- Zr5Se4 (I4/m): r2SCAN atomic volume 22.2 Å³ per atom
- cubic Y4SbTe3 (#221): r2SCAN+rVV10 atomic volume 29.0 Å³ per atom
- Ba4In2O7 (P21/c): r2SCAN atomic volume 18.2 Å³ per atom
- 3R-molybdenum ditelluride (#160): r2SCAN+rVV10 atomic volume 25.8 Å³ per atom; vs experiment: MoTe2 (P63/mmc): volume = 24.96 Å³/atom (diffraction)
- hexagonal YTaB4 (#191): r2SCAN atomic volume 10.3 Å³ per atom
- orthorhombic Ho2Mg3Ni2 (#65): r2SCAN atomic volume 21.1 Å³ per atom
- Pr5Si4 (P41212), no spin: r2SCAN atomic volume 27.0 Å³ per atom; vs experiment: Pr5Si4 (P41212): volume = 25.97 Å³/atom (diffraction)
- Sr5Ta2O10 (P21): r2SCANh atomic volume 15.4 Å³ per atom